[r2SCAN] orthorhombic Zn4Ge2O7(O3) [Imm2]: energy of formation = -1.39 eV/atom
[PBEsol] Ti4GeN3 [P63/mmc]: volume = 10.9 Å³/atom
[DD-r²SCANH with spin-orbit coupling] rhombohedral Ca3MgTe4 [R-3m]: theoretical band gap = 2.56 eV
[r2SCAN] triclinic ScTi9N10 [P-1]: bulk modulus = 286 GPa
[r²SCAN, for the best-conducting or the mean polarisation] trigonal Au2Cd3 [P-3m1], wavelength: 248, thickness: 10: energy of the lowest plasmon for the best-conducting or the mean polarisation = 7.05 eV
[r2SCAN] orthorhombic Mn2Ir [Cmcm]: density = 12.10 g/cm³, energy above competing phases = -9 meV/atom, cohesive energy = 4.94 eV/atom, states at Fermi level = 0.45 per eV per atom
[r2SCAN] hexagonal LaPd2In [P6_3/mmc]: volume = 22.1 Å³/atom; vs experimental value: volume 21.84 Å³/atom (293 K, diffraction)
[r²SCAN, Reuss's bound at 300 K] α-NbPd3: Reuss bulk modulus at 300 K by r2SCAN = 207.2 GPa